Simulation summary

Task: estimate the HSE06 result for NaCaAs [F-43m].
Answer: calculated band-gap energy 2.36 eV

Q: What does PBE give for β-tungsten diphosphide?
A: The volume per atom is 14.9 Å3/atom.
As measured, it has a volume of 14.64 Å³/atom (diffraction).

Q: What does r2SCAN give for Si: the Si(001) surface with 1 C, 1 O and 2 H added, structure 5e85c0?
A: The E$_{rel}$ (start = 0) is -0.51 eV.

Q: What does r²SCAN+rVV10 give for Ra3Ir4Sn4 [I-43m]?
A: The D$_{calc}$ is 11.16 g/cm³, the cohesive energy E$_{c}$ is 4.90 eV atom⁻¹ and the DOS(E$_{F}$) is 0.679 per eV per atom.

Q: What does r²SCAN+rVV10 give for hexagonal magnesium boron nitride?
A: The magnetic moment per atom is 0.00 Bohr magnetons per atom.

Q: What does r²SCAN+U give for potassium manganate(VII) [I-42m, tetragonal]?
A: The magnetic moment per atom is 0.00 Bohr magnetons per atom.

Q: What does r2SCAN give for Cd1 Cl4 Na2 [Pbam, orthorhombic]?
A: The D$_{calc}$ is 3.02 g/cm³, the formation energy with respect to competing phases is 5 meV/atom and the cohesive energy E$_{c}$ is 2.99 eV atom⁻¹.

Task: estimate the the study of doping limits (r²SCAN, against HSE06's band edges) result for rocksalt thallous iodide.
Answer: lowest Fermi level attainable by p-type doping, referenced to the VBM -0.52 eV, n-type doping limit below the conduction band minimum 0.63 eV and min(n-type doping limit below CBM, p-type doping limit above VBM) -0.52 eV

Q: What does PET-MAD, by classical dynamics give for barium plumbate [Pnma, orthorhombic] (element: O, temperature: 1200, vacancies: 2)?
A: The log10 of the O tracer diffusion coefficient (or its upper bound) at 1200 K with 2% O vacancies, from MD with a universal interatomic potential is -6.62 cm²/s, the log₁₀ of the MD-simulated 1200 K O ionic conductivity σ (O vacancy fraction 2%, universal MLIP, may be an upper limit) is -1.16 S/cm and the Arrhenius barrier E$_{act}$ for O diffusion at a vacancy fraction of 2% on O sites, by MD with a universal ML force field is 0.62 eV.

Q: What does r²SCAN+rVV10 give for S2 Sc1 Tl1 [R-3m, rhombohedral]?
A: The D$_{calc}$ is 5.69 g/cm³, the formation energy with respect to competing phases is -27 meV/atom and the cohesive energy E$_{c}$ is 4.78 eV atom⁻¹.

Task: estimate the r2SCAN result for Ti8C5 [R-3m].
Answer: magnetic moment per atom 0.00 Bohr magnetons per atom

Task: estimate the r²SCAN+rVV10 result for Be4 I1 Sb1 Te2 [I-42m, tetragonal].
Answer: formation enthalpy -0.24 eV atom⁻¹